Q: What does r²SCAN give for V2Ti2C3 (space group #12)?
A: The atomic volume is 10.8 Å³/atom.

Task: estimate the r2SCAN+U, with faces that a learned potential relaxed and DFT didn't result for KNiMnSbO6 (space group P6322).
Answer: formation energy of a 5 nm nanoparticle from MLIP-relaxed slabs (no DFT relaxation) -1.646 eV per atom

Task: estimate the r²SCAN result for Ru4SrCsAs4 (space group #123).
Answer: shear elastic modulus 32 GPa and E 83 GPa

Task: estimate the QSGW with the vertex result for Ga2Mg3BaGe2O10Cl2 (space group #2).
Answer: vertex-corrected QSGW band gap 7.76 eV and minimum direct band gap from QSGW with vertex corrections 7.76 eV

Q: What does r2SCAN+rVV10 give for Cu4Bi4O4S5 (space group #10)?
A: The shear elastic modulus is 30 GPa and the E is 81 GPa.

Q: What does r2SCAN+U, scaled to measurement give for ilmenite-type ZnTiO3 (space group R-3) (ion: Mn2+)?
A: The photoluminescence (PL) emission energy of divalent manganese from r2SCAN with a Hubbard U correction is 1.74 eV.

Q: What does r²SCAN give for Ti3O3N2 (space group #63)?
A: The K0 is 198 GPa.

Task: estimate the r2SCAN+rVV10 result for TaSiSe (space group #129).
Answer: density ρ 8.65 g cm⁻³, ΔE vs. competing phases 70 meV per atom, cohesive energy (E_coh) 5.93 eV per atom and D(EF) 0.36 per eV per atom

Task: estimate the r²SCAN result for GaCo3Lu2 (space group #194).
Answer: density ρ 10.59 g cm⁻³, ΔE vs. competing phases -9 meV per atom, cohesive energy (E_coh) 4.63 eV per atom and D(EF) 0.57 per eV per atom

Q: What does PBEsol give for AuPd6Tc (space group #12)?
A: The atomic volume is 14.7 Å³/atom.

Task: estimate the the study of a defect (r2SCAN, against HSE06's band edges) result for interstitial H in Cu3ScS3 (space group P-31m).
Answer: mid-gap defect formation energy in the most favourable chemical-potential limit 1.96 eV

Task: estimate the the study of adsorption in HSE06+D4 (starting from r2SCAN+rVV10's structures) result for the (102) surface of Ac2MgHfTe6 (space group P21/c).
Answer: energy of adsorption of CO from the D4-corrected HSE06 hybrid functional -0.94 eV

Task: estimate the r²SCAN result for AlZn3AsSe3 (space group #20).
Answer: magnetic moment per atom 0.00 Bohr magnetons per atom

Q: What does HSE06 give for barium copper sulfur fluoride (space group #129)?
A: The calculated band-gap energy is 2.76 eV.
Measurements on it find a band gap of 3.2 eV (optical measurement).

Task: estimate the r2SCAN+rVV10 result for CuNbF8 (space group P21).
Answer: K0 29 GPa

Q: What does PBEsol give for V14CsS4 (space group #123)?
A: The shear elastic modulus is 31 GPa and the E is 84 GPa.

Task: estimate the r²SCAN result for the STO (10-10) surface (space group #167).
Answer: VBM depth below vacuum 6.71 eV
Measurements on SrTiO3 (cubic perovskite, Pm-3m) find an ionisation energy of 7.5 eV ((001) face, photoelectron spectroscopy).

Task: estimate the r²SCAN result for AgSr4O6 (space group #15).
Answer: ΔHf -2.21 eV per atom

Task: estimate the LDA result for Pt4Si (space group #65).
Answer: shear elastic modulus 78 GPa and E 213 GPa

Task: estimate the r2SCAN+rVV10 result for Cs2GeSe3 (space group #64).
Answer: magnetic moment per atom 0.00 Bohr magnetons per atom

Task: estimate the r²SCAN result for Sn4Au4MnLi3 (space group #215).
Answer: atomic volume 21.1 Å³/atom

Q: What does r2SCAN+rVV10 give for ordered Rb0.5Na0.5AlSe2 (space group #5)?
A: The density ρ is 3.40 g cm⁻³, the ΔE vs. competing phases is 60 meV per atom and the cohesive energy (E_coh) is 3.76 eV per atom.

Task: estimate the r²SCAN result for the rocksalt quicklime (100) surface (space group #225).
Answer: VBM depth below vacuum 4.25 eV

Task: estimate the r2SCAN+U result for V15Mg8AsO31N (space group #1).
Answer: calculated band-gap energy 0.78 eV